DFT results

crystal  symmetry  experiment  functional  computed band gap [eV]
YVO₄  I4₁/amd, No. 141  band gap 3.8 eV (zircon, single crystal, optical absorption and reflectance)  DFT-LDA  2.95
Li₂BeSnSe₄  I4̄, No. 82  -  HSE12s  2.89